Simulation summary

formula  symmetry  case  functional  result  experiment
ScB5N6  No. 156  -  MACE-MPA-0 (machine-learned potential)  E_f -0.96 eV per atom  -
HfNb3N4  No. 166  -  PET-MAD-S 1.6 (machine-learned potential)  Voigt–Reuss–Hill shear modulus 89.67 GPa; E_Hill 239.9 GPa; c11 364.9 GPa; c12 153.8 GPa; c13 216.5 GPa; c33 311.5 GPa  -
hexagonal boron nitride  -  -1% uniaxial strain along [1-100]  vdW-DF-cx  calculated min. direct gap 3.245 eV  BN (hexagonal layered, P63/mmc): smallest direct gap = 6.36 eV (film, 300 K, photocurrent excitation spectroscopy)
marshite (copper(I) iodide)  -  -  rSCAN  calculated min. direct gap 1.517 eV  band gap = 3.06 eV (sphalerite, 298 K)
rock-salt niobium carbide  No. 225  -  AM05  average volume per atom 11.1 Å3/atom  volume = 11.16 Å³/atom (diffraction)
SnSi2  P6/mmm  -  LDA  average volume per atom 19.3 Å3/atom  -
lithium metathiogermanate (Li2GeS3)  No. 36  -  PBEsol  directionally averaged hole effective mass (harmonic mean) 0.650 m0  -
GaAlAs2  P3m1  on the lattice of GaAlP2  r2SCAN+D3(BJ)  calculated min. direct gap 1.790 eV  -